{"compound": "ZnPb3O4", "space_group": "P4mm", "method": "r2SCAN+rVV10", "theoretical minimum direct energy gap [eV]": 1.987}
{"compound": "ordered Hf0.5Zr0.5SeTe0.75S0.25", "system": "two-dimensional (2D) nanosheet, +1% uniaxial strain along a shortest lattice vector", "method": "DFT-PBEsol", "unit-cell edge length a [angstrom]": 7.586, "cell length b [angstrom]": 13.00, "average nearest-neighbor distance ⟨dNN⟩ [angstrom]": 2.663, "z_max − z_min of the atomic positions [angstrom]": 3.425, "shortest Hf–neighbor distance in the first coordination shell [angstrom]": 2.514, "maximum first-shell bond length around hafnium [angstrom]": 2.900}
{"compound": "CdO", "space_group": "F-43m", "method": "DFT-PBEsol", "volumetric mass density [g/cm3]": 6.530, "average nearest-neighbor distance ⟨dNN⟩ [angstrom]": 2.197, "unit-cell edge length a [angstrom]": 5.074, "average nearest-neighbor distance at the 4-coordinate Cd site [angstrom]": 2.197, "expt.": "CdO (cubic, Fm-3m): density 8150 kg/m³, or 8.15 g/cm³ (298 K)"}
{"compound": "Al5NP2As2", "space_group": "R3m", "method": "PET-OMAD-S (machine-learned potential)", "frequency of the lowest Γ-point optical mode (negative values denote imaginary frequencies) [cm^-1]": 51.92}
{"compound": "Ga3PSb2", "space_group": "I-4m2", "system": "on the lattice of Ga3AsSb2", "method": "DFT-PBEsol", "single-crystal elastic constant C44 [GPa]": 41.99}
{"compound": "Ti2CoPtSi2", "space_group": "P21/m", "method": "DFT-PBE", "density of states N(E) averaged over approximately EF ± 0.4 eV [states/eV per atom]": 0.650}
{"compound": "ScInGaN3", "space_group": "P-3m1", "method": "DFT-PBE", "volumetric mass density [g/cm3]": 6.570, "average nearest-neighbor distance ⟨dNN⟩ [angstrom]": 2.235, "unit-cell edge length a [angstrom]": 3.194, "lattice parameter c [angstrom]": 15.54, "average nearest-neighbor distance at the 6-coordinate Ga site [angstrom]": 2.193}
{"compound": "EuCo2Si2", "space_group": "I4/mmm", "system": "-3% biaxial strain in the (001) plane", "method": "DFT-PBE", "highest spin magnetic moment among all atomic sites [μ_B]": 6.410, "strain energy [meV/atom]": 21.18, "average in-plane stress (tensile positive) [GPa]": -7.401}
{"compound": "InCu2", "space_group": "P-3m1", "method": "LAK", "theoretical energy band gap [eV]": 0.00}
{"compound": "Li3Mn2Ni2O8", "space_group": "P-1", "method": "PBE+U", "highest spin magnetic moment among all atomic sites [μ_B]": 3.150}
{"compound": "Sc2AlN3", "space_group": "P-3m1", "system": "P-3m1 order with 17% unlike pairs", "method": "PBE0", "theoretical energy band gap [eV]": 1.86}
{"compound": "Rb3Lu2P3", "space_group": "R-3m", "method": "PET-OMAD-S (machine-learned potential)", "G_Hill [GPa]": 5.90, "E_Hill [GPa]": 16.40, "single-crystal elastic constant C11 [GPa]": 47.21, "single-crystal elastic constant C12 [GPa]": 25.20, "single-crystal elastic constant C13 [GPa]": 13.22, "single-crystal elastic constant C33 [GPa]": 33.80}
{"compound": "KNbO3", "space_group": "Pm-3m", "system": "+0.75% shear strain between [001] and [110]", "method": "DFT-PBE", "strain energy [meV/atom]": 0.220, "stress in shear [GPa]": 0.704}
{"compound": "anatase TiO2", "space_group": "I41/amd", "method": "DFT-PBE", "theoretical minimum direct energy gap [eV]": 2.401, "expt.": "smallest direct gap 3.98 eV (anatase, experiment quoted from earlier work)"}
{"compound": "ordered MnHg0.5Cd0.5", "space_group": "Fm-3m", "method": "DFT (LDA)", "density of states N(E) averaged over approximately EF ± 0.2 eV [states/eV per atom]": 0.548, "⟨vF⟩ [10⁵ m/s]": 4.520, "highest spin magnetic moment among all atomic sites [μ_B]": 4.101}
{"compound": "Y2Ge2Te5", "space_group": "P-3m1", "method": "r2SCAN+SOC", "theoretical energy band gap [eV]": 0.74}